[r2SCAN] rock-salt scandium monoxide: volume = 11.0 Å³/atom
[r2SCAN+rVV10] InNb6S8 in P-3: volume = 18.1 Å³/atom
[r2SCAN+rVV10] cesium lead iodide in Cmcm, No. 63: volume = 44.9 Å³/atom; vs lab value: CsPbI3 (Pnma): volume 44.51 Å³/atom (295 K, diffraction)
[r2SCAN+rVV10] Ba2Bi2Sb in Imm2: volume = 37.5 Å³/atom
[r2SCAN] LaIr2B2 (lanthanum iridium boride) in Fddd, No. 70: volume = 15.3 Å³/atom
[r2SCAN] K3NaF4 in Pm-3m: volume = 17.5 Å³/atom
[r2SCAN] ZrRe2 intermetallic in Fd-3m, No. 227: volume = 17.4 Å³/atom
[optB86b-vdW] CsHgSb (cesium mercury antimonide) in P6_3/mmc, No. 194: volume = 39.9 Å³/atom
[r2SCAN] Zr2SnSb3 (zirconium tin antimonide) in P-4m2, No. 115: volume = 24.2 Å³/atom
[r2SCAN] Dy3GaO6 (dysprosium gallium oxide) in Cmc2_1, No. 36: volume = 13.2 Å³/atom; vs lab value: volume 13.43 Å³/atom (diffraction)
[PBEsol] ScZr2Ge (scandium zirconium germanide) in Cmcm, No. 63: volume = 20.7 Å³/atom
[r2SCAN+rVV10] BaPb2Bi2Sb2 in R-3m: volume = 36.1 Å³/atom
[r2SCAN+rVV10] YTeCl in C2/m, No. 12: volume = 32.6 Å³/atom
[r2SCAN+rVV10] Cs3BAs2 in C2/c, No. 15: volume = 38.3 Å³/atom
[r2SCAN+rVV10] arsenic trifluoride in P2_12_12_1, No. 19: volume = 15.6 Å³/atom
[r2SCAN+rVV10] BaMnAsF in P4/nmm, No. 129: volume = 21.5 Å³/atom